At the LAK level, Ba24Ca47Si3P46 (P31m) shows a net magnetic moment of 0.00 μB per atom.
At the r2SCAN level, L10 MnPd (P4/mmm) shows a density of 9.12 g/cm³, an energy above competing phases of -82 meV/atom, a cohesive energy of 4.21 eV/atom and a states at Fermi level of 0.11 per eV per atom.
At the optB86b-vdW level, Bi2SnO4 (I4/mmm) shows a volume of 18.1 Å³ per atom.
According to r2SCAN, the (102) surface of VTcSi4 (P21/m) has a surface energy of 2.07 J/m².
At the r2SCAN level, CsLa2Te3 (P-3m1) shows a surface energy of the lowest termination of the easiest face of 0.34 J/m².
According to HSE06, ErCuO2 (R-3m) has a formation energy of -2.56 eV per atom.
According to r2SCAN, the (331) surface of LiMg2Pd (Fm-3m) has a work function of 3.49 eV.
According to r2SCAN, LiCo6Ni4 (P-3m1) has a density of 8.37 g/cm³, an energy above competing phases of 39 meV/atom, a cohesive energy of 4.40 eV/atom and a states at Fermi level of 0.68 per eV per atom.
At the HSE06 level, BiScO4 (Cmmm) shows a calculated band gap of 1.75 eV.
At the r2SCAN level, the (001) surface of CaPd4Al (I4/mmm) shows a surface energy of 1.17 J/m².
According to r2SCAN, ordered Mn2Ge0.5Si0.5 (P4mm) has an energy above competing phases of 39 meV/atom and a states at Fermi level of 0.40 per eV per atom.
According to PBEsol, α-titanium sesquioxide has a net magnetic moment of 0.00 μB per atom.
At the r²SCAN+rVV10 level, the (20-23) surface of 6H-SiC (P63mc) (remark: may be polar) shows a surface energy of 3.79 J/m². Experimentally, SiC (phase not stated) has a mean surface energy of 2.8 J/m² (ceramic).
According to r2SCAN, RuPt8 (I4/mmm) has a density of 20.09 g/cm³, an energy above competing phases of -1 meV/atom, a cohesive energy of 5.76 eV/atom and a states at Fermi level of 0.92 per eV per atom.
According to HSE06, WMo3Te8 (P63/mmc) has a calculated least direct gap of 1.28 eV and a calculated band gap with spin-orbit coupling of 1.12 eV.
At the optB86b-vdW level, orpiment (diarsenic trisulfide) (P21/c) shows a formation energy of -0.16 eV per atom. In experiments on As2S3 (P21/c), the formation enthalpy is -92 kJ/mol (with the value derived for the crystal, at 298 K, by fluorine combustion calorimetry).